First-principles data

C2H6Cl5SeTa (Cmc21), +3.38% shear strain between [001] and [100]
functional: DFT (LDA)
calculated band gap: 2.1 eV

CrMn8 (I4/mmm)
functional: DFT-PBEsol
calculated band gap: 0.0 eV

Fe3B2 (P4/mbm)
functional: DFT-PBEsol
calculated band gap: 0.0 eV

RuMo5Cu2 (P-6m2)
functional: GAM
calculated band gap: 0.0 eV

In2AlGa3Se6 (P-1), P-1 order with 20% unlike pairs
functional: M06-2X
calculated band gap: 3.7 eV

Si3Cr2C2N3 (R3m), at 16 GPa
functional: DFT-PBEsol
calculated band gap: 0.0 eV

MgCdSeTe (R3m), -2% biaxial strain in the (10-10) plane
functional: DFT-r2SCAN
calculated band gap: 1.5 eV

TiTa2NiSi4 (Pmm2), at 3 GPa
functional: DFT-PBEsol
calculated band gap: 0.0 eV

anatase-type SnO2 (I41/amd)
functional: DFT-r2SCAN
calculated band gap: 2.3 eV
experiment: SnO2 (P42/mnm): band gap 3.5 eV (n-type electrode)

ScNi2Pt2Au (Imm2), +2.4% biaxial strain in the (001) plane
functional: DFT-HSE06
calculated band gap: 0.0 eV

BeMg2Se2Te (P3m1)
functional: DFT (LDA)
calculated band gap: 2.1 eV

ordered In0.125Ga0.375Al0.5N (P3m1)
functional: DFT (LDA)
calculated band gap: 1.5 eV

Sn2In2Te5 (P3m1), P3m1 order with 36% unlike pairs
functional: DFT-HSE06
calculated band gap: 0.0 eV

VBSe (R-3m)
functional: r²SCAN+rVV10
calculated band gap: 0.0 eV

Zr3Pd4In2 (P-3m1), at 3 GPa
functional: DFT-PBEsol
calculated band gap: 0.0 eV

anticotunnite Li2O, +1.5% biaxial strain in the (100) plane
functional: DFT-r2SCAN
calculated band gap: 6.4 eV
experiment: unstrained Li2O (Fm-3m): band gap 8.0 eV (single crystal)

VRuFeIn (F-43m)
functional: HSE12s
remark: doubtful
calculated band gap: 1.2 eV

Pb2In2S3Po2 (P-3m1), +2.4% biaxial strain in the (0001) plane
functional: optB88-vdW
calculated band gap: 0.0 eV

Li5NBr2 (Immm), +3% biaxial strain in the (001) plane
functional: mTASK
calculated band gap: 4.8 eV

beta-SnSe (Cmcm)
functional: DFT (LDA)
calculated band gap: 0.2 eV
experiment: SnSe (orthorhombic (GeS-type, Pnma)): band gap 0.99 eV (single crystal, 20 K, x-polarised optical absorption)

LaPdSb2 (P4/nmm), on the lattice of UPdSb2
functional: PBEsol+D3(BJ)
calculated band gap: 0.0 eV

Sr3Ta2TiO9 (P-3m1), -2.4% uniaxial strain along [11-20], other dimensions held
functional: DFT-PBEsol
calculated band gap: 0.0 eV

BaPd2S4 (P21/m), +1.6% biaxial strain in the (001) plane, other dimensions held
functional: GW (G0W0@PBE)
calculated band gap: 1.6 eV

Co3Pd5 (P4/mmm), +1.5% biaxial strain in the (001) plane
functional: DFT-HSE06
calculated band gap: 0.0 eV

Y3GaO6 (R3)
functional: PBEsol+U
calculated band gap: 4.2 eV
experiment: Y3GaO6 (Cmc21): band gap 5.49 eV (powder, UV-visible absorption)

SiAl2C (R-3m)
functional: DFT-r2SCAN
calculated band gap: 0.0 eV

C6H8Al2O4 (P-1)
functional: r²SCAN+D3(BJ)
calculated band gap: 3.1 eV

VCo3 (Pm-3m), +0.8% biaxial strain in the (001) plane
functional: DFT (LDA)
calculated band gap: 0.0 eV

BiNbO4 (C2/c)
functional: DFT-HSE06
calculated band gap: 3.8 eV
experiment: BiNbO4 (phase not stated): band gap 3.5 eV

C6H12Te2 (P-1)
functional: HSE06+D3(BJ)
calculated band gap: 1.5 eV

Sc5PdGe4 (P4/mmm)
functional: HSE12+SOC
calculated band gap: 0.0 eV

ZrCuGa (P63/mmc)
functional: DFT-r2SCAN
calculated band gap: 0.0 eV